Computed values

Crystal & Space group & Theory & Volume [Å³ per atom] & measured \\
\hline
RbZn4P3 & P4/mmm & HSE06 & 21.1 & volume = 20.74 Å³/atom (200 K, diffraction) \\
double perovskite lanthanum zinc titanate & - & HSE06 & 12.3 & volume = 12.33 Å³/atom (diffraction) \\
stannite Cu2ZnGeTe4 & - & r²SCAN & 27.2 & - \\
stannite-type CZTSe & - & r²SCAN & 23.1 & volume = 22.93 Å³/atom (diffraction) \\
zinc indium aluminum sulfide (ZnInAlS4) & #160 & r²SCAN+rVV10 & 20.9 & - \\
intermetallic Na2Au2Sn & #15 & r²SCAN & 23.5 & - \\
barium zirconium oxide (Ba3Zr2O7) & #139 & r²SCANh & 16.0 & - \\
CrVO4-type iron(III) phosphate & - & r²SCAN+U & 10.8 & FePO4 (P3121): volume = 13.73 Å³/atom (diffraction) \\
PdSbSe & #198 & LDA & 20.5 & volume = 21.02 Å³/atom (diffraction) \\
calcium tin chloride (CaSnCl4) & #12 & HSE06 & 33.9 & - \\
intermetallic Ta5Mo4Fe & #123 & r²SCAN & 16.2 & - \\
Ni2Te3O8 & #15 & r²SCAN+U & 14.2 & - \\